When ordered CsHf0.5Ti0.5Br3 (P-3m1, No. 164) is calculated with GGA-PBEsol, the lattice constant a is 7.830 Å, the lattice constant c is 5.774 Å, the density is 5.263 g/cm³ and the mean distance to the nearest neighbour is 2.883 Å.

When the potassium vanadium arsenide KVAs (P4/nmm, No. 129) is calculated with GGA-PBEsol, the energy of formation is -0.4 eV/atom.

When ZrSi2O6 (C222, No. 21) (ε_biax = -4.5% in the (100) plane, all other strains zero) is calculated with GGA-PBEsol, the energy relative to the unstrained cell is 45.74 meV/atom and the mean in-plane stress, positive in tension is -8.871 GPa.

We ran LDA on ordered Hf0.75Ti0.25O2 (P-4m2, No. 115) and found that its energy of formation is -3.8 eV/atom.

We ran optB88-vdW on WTaS2Se2 (P-6m2) (+3.38% shear strain between [11-20] and [0001]) and found that its density of states within about 0.2 eV of the Fermi level is 0.436 states/eV per atom, its energy relative to the unstrained cell is 0.732 meV/atom and its shear stress is 0.314 GPa.

When the tantalum molybdenum nitride TaMo3N4 (P-3m1, No. 164) is calculated with GGA-PBE, the energy of formation is -0.5 eV/atom.

When ordered Sn0.5Si0.5O2 (Cmmm, No. 65) is calculated with r²SCAN+rVV10 (remark: doubtful: it includes the strain energy of another functional's geometry), the energy of formation is -2.4 eV/atom.

When Cd2MgSeTe2 (P3m1, No. 156) (+2% (0001) biaxial strain) is calculated with GGA-PBE, the lattice constant a is 4.650 Å, the lattice constant c is 10.93 Å, the density is 4.732 g/cm³, the mean distance to the nearest neighbour is 2.752 Å, the shortest distance from Mg to its first shell of neighbours is 2.588 Å and the longest distance from Mg to its first shell of neighbours is 2.831 Å.

We ran PBE+U on the indium copper gallium oxide InCuGa2O4 (P-6m2, No. 187) (+1.6% (10-10) biaxial strain) (remark: doubtful) and found that its mean in-plane stress, positive in tension is 4.585 GPa.

When Pb3Zn3Sb2WO14 (P321) is calculated with HSE06@PBE, the calculated smallest direct gap is 3.743 eV.

When YPO4 (I41/amd) (on the lattice of ScPO4) is calculated with GGA-PBEsol, the static permittivity is 8. Experiment gives unstrained YPO4 (xenotime, I41/amd) a static permittivity of 8.1 (natural mineral).

When MoZrSe4 (P-6m2) (+1% biaxial strain in the (0001) plane) is calculated with GFN1-xTB (tight binding) (remark: doubtful: it relaxed to a cell whose proportions differ from the given one's by over 8%; without LO-TO splitting), the top optical phonon is 263 cm-1.

When the Ru-In compound RuIn3 (P4_2/mnm, No. 136) (+3.6% (001) biaxial strain) is calculated with MACE-MPA-0 (machine-learned potential), the volume is 24 Å³/atom.

When WMoS2Se2 (P-6m2) is calculated with MACE-MPA-0+D3(BJ) (machine-learned potential), the shear modulus (Hill average) is 35.64 GPa, the Young's modulus (Hill average) is 87.70 GPa, the elastic constant C11 is 215.2 GPa, the elastic constant C12 is 45.14 GPa, the elastic constant C13 is 13.95 GPa and the elastic constant C33 is 46.23 GPa.

We ran PBEsol+D3(BJ) on ordered GaTe0.25Se0.5S0.25 (P3m1, No. 156) and found that its calculated band gap is 0.5 eV.

We ran LDA on a 2D form of cadmium iodide and found that its ionization energy is 6.3 eV.

We ran HSE06@PBE on PbSb2O6 (P-31m) and found that its calculated band gap is 3.1 eV. In experiments on it, the optical gap is 3.54 eV (taking the edge as indirect, at an unstated temperature, by diffuse reflectance, on a powder).

When the niobium selenide Nb2Se5 (I4/mmm, No. 139) is calculated with LDA, the density is 3.606 g/cm³, the mean distance to the nearest neighbour is 2.414 Å, the lattice constant a is 6.711 Å, the lattice constant c is 11.88 Å and the mean distance from the Se site to its 2 nearest neighbours is 2.432 Å.

When a 2D form of Bi3SbTe6 (ε_biax = +0.5% in plane) is calculated with HSE06@PBE, the ionization energy is 5.4 eV.

We ran PBE+SOC on LiNbO2 (P63/mmc) (at 1.5 GPa) and found that its hole mass (harmonic mean over directions) is 0.682 m_e.

We ran LDA on the Cu-Co compound CuCo7 (P4/mmm, No. 123) (-1.5% (001) biaxial strain) and found that its density of states within about 0.2 eV of the Fermi level is 1.174 states/eV per atom, its spin polarisation near the Fermi level is -69.65 % and its largest spin moment on one atom is 1.642 μB.

When a sheet of SnPt2S2Te3Se (+2.4% uniaxial strain along a shortest lattice vector, other dimensions held) is calculated with PBE0@PBE, the calculated smallest direct gap is 2.483 eV.

We ran GGA-PBEsol on a 2D form of tungsten diselenide and found that its mean in-plane Young's modulus of the sheet is 125.3 N/m.

When ordered Sn0.2Si0.3Ge0.5 (Imm2, No. 44) is calculated with GFN1-xTB (tight binding), the elastic Debye temperature is 302.4 K.